Formula & Symmetry & Case & Method & Remark & Result & lab value \\
\hline
rubidium aluminate & Pna2$_1$, No. 33 & (010) surface, 11.9 Å slab & PBE & - & electron affinity 1.71 eV & - \\
MoZrSe$_2$Te$_2$ & Cm, No. 8 & nanosheet, N = 2 layers & rev-vdW-DF2 & - & work function 5.00 eV & - \\
copper & Fm$\bar{3}$m, No. 225 & - & PBEsol & - & lattice constant a 3.578 Å; density 9.213 g/cm³; mean distance to the nearest neighbour 2.530 Å; shortest distance between two atoms 2.530 Å & a = 3.61 Å (fcc, 298 K), density = 8.933 g/cm³ (fcc, 293 K, X-ray) \\
MnP-type nickel monogermanide & - & (010) surface, 8.6 Å slab & r²SCAN & - & density of states within about 0.2 eV of the Fermi level 0.478 states/eV per atom & - \\
monoclinic Ir2PdNiSiGe3 & #6 & - & MACE-MPA-0 (machine-learned potential) & - & transverse speed of sound in a polycrystal 2.375 km/s; elastic Debye temperature 320.3 K & - \\
boron monoarsenide & P3m1, No. 156 & nanosheet, N = 4 layers & rev-vdW-DF2 & - & mean distance to the nearest neighbour 1.956 Å; height between the outermost atoms 11.12 Å; mean spacing of the layers 3.690 Å & - \\
ReMnGe$_2$ & P2$_1$, No. 4 & - & SevenNet-l3i5 (machine-learned potential) & - & shear modulus (Hill average) 57.03 GPa; Young's modulus (Hill average) 151.3 GPa & - \\
diantimony triselenide & Pnma, No. 62 & - & r²SCAN & - & calculated band gap 0.97 eV & band gap = 1.2 eV (orthorhombic, 0 K, approximate) \\
VTaN$_2$ & P$\bar{6}$, No. 174 & - & LAK & - & density of states within about 0.4 eV of the Fermi level 0.186 states/eV per atom & - \\
AuNa$_3$O & Pm$\bar{3}$m, No. 221 & - & PBE & - & bulk modulus 37 GPa & - \\
Bi$_4$Sb$_4$S$_6$Te$_3$Se$_3$ & Pm, No. 6 & - & PBE+D3(BJ) & - & volume 27.2 Å³ per atom & - \\
B27 titanium monosilicide & - & (100) surface, 6.5 Å slab & PW91 & - & work function 2.68 eV & - \\
BiSb$_3$Se$_2$Te$_4$ & Cm, No. 8 & nanosheet, N = 2 layers & RPBE+D3 & doubtful & ionization potential 4.51 eV & - \\
Zn$_2$CdMgGe$_2$O$_8$ & Imm2, No. 44 & - & RPBE & doubtful: it includes the strain energy of another functional's geometry & energy of mixing from CdZnGeO4 and MgZnGeO4 in the Imma structure 13.04 meV/atom & - \\
RuGeS & Pmn2$_1$, No. 31 & (100) surface, 7.4 Å slab & r²SCAN & - & electron affinity 4.49 eV & - \\
BiSbSe$_3$ & R3m, No. 160 & - & r²SCAN & doubtful: the gap is so narrow that the bands may be crossed or inverted & calculated smallest direct gap 0.143 eV & - \\
HfZrSi2Se2 & Imma & - & PET-OMAD-S+D3(BJ) (machine-learned potential) & - & transverse speed of sound in a polycrystal 3.296 km/s; elastic Debye temperature 421.6 K & - \\
NbTaO$_5$ & Cm, No. 8 & - & PBE & - & density 4.580 g/cm³; mean distance to the nearest neighbour 1.874 Å; lattice constant b 6.742 Å; β of the conventional cell 130.8 °; mean distance from Ta to its 5 nearest neighbours 1.944 Å; mean distance from Nb to its 5 nearest neighbours 1.940 Å & - \\
diamond-cubic germanium & - & - & GFN1-xTB (tight binding) & - & bulk modulus 69 GPa & bulk modulus = 75 GPa (diamond, 300 K) \\
Sc3C2F & P-3m1 & (11-20) surface, 5.0 Å film & rSCAN & - & electron affinity 3.14 eV & - \\
ditantalum carbide & - & (11$\bar{2}$0) thin film, t ≈ 8 Å, outermost Ta atoms replaced with Zr & r²SCAN & - & density of states within about 0.2 eV of the Fermi level 0.818 states/eV per atom & - \\
PtIr & Pmmn, No. 59 & (010) surface, 11.6 Å slab & r²SCAN & - & density of states within about 0.2 eV of the Fermi level 1.341 states/eV per atom & - \\
TiP-type zirconium monoarsenide & - & As-site P (P$_{\mathrm{As}}$) (site 1 of 2), 1 of 16 replaced & PBEsol & - & density of states within about 0.4 eV of the Fermi level 0.323 states/eV per atom & - \\
WNbS$_3$Te & P3m1, No. 156 & neutral Cu interstitial (Cu$_{\mathrm{i}}$), 24 atoms per supercell, pure elements as reference & PBE+D3(BJ) & - & defect formation energy 0.90 eV & - \\
WSeTe & Pnma, No. 62 & nanosheet, 1-layer & HSE06@PBE & - & ionization potential 4.92 eV & - \\
rock-salt lanthanum monophosphide & Fm$\bar{3}$m, No. 225 & (001) surface, 9.1 Å slab & PBE & - & calculated band gap 0.00 eV & - \\
zinc-blende ZnTe & - & (110) surface, 13.1 Å slab & WC & - & electron affinity 3.70 eV & ZnTe (F-43m): electron affinity = 3.53 eV \\
beta-gallium monosulfide & - & - & HSE06 & - & calculated band gap 2.29 eV & band gap = 2.5 eV \\
Zn$_3$Li & P6$_3$/mmc, No. 194 & neutral vacancy on the Li sublattice (V$_{\mathrm{Li}}$), 24-atom host supercell, Zn-rich regime & r²SCAN & - & defect formation energy 0.55 eV & - \\
ordered In$_{0.8}$Ga$_{0.2}$Sb & R3m, No. 160 & neutral Sb self-interstitial (Sb$_{\mathrm{i}}$), 30 atoms per supercell, pure elements as reference & PET-OMAD-S (machine-learned potential) & - & defect formation energy 1.70 eV & - \\
monoclinic Cs2H2SeSO8 & #7 & - & SevenNet-0 (machine-learned potential) & - & energy of formation -1.39 eV per atom & - \\
Ni2H & R-3m & (11-20) surface, 6.4 Å film & MACE-MPA-0 (machine-learned potential) & - & surface energy 3.00 J/m² & - \\